Ca3AuN (space group Pm-3m)
functional: optB86b-vdW
volume: 22 Å³/atom
measured: volume = 22.42 Å³/atom (diffraction)

RaAuSF (space group P4/nmm)
functional: r2SCAN
volume: 22 Å³/atom

monoclinic CaZrGeO5 (space group C2/c)
functional: CHGNet 0.3.0 (machine-learned potential)
volume: 14 Å³/atom

AgZnPO4 (space group I-4)
functional: HSE06
volume: 14 Å³/atom
measured: AgZnPO4 (P21/c): volume = 14.08 Å³/atom (296 K, diffraction)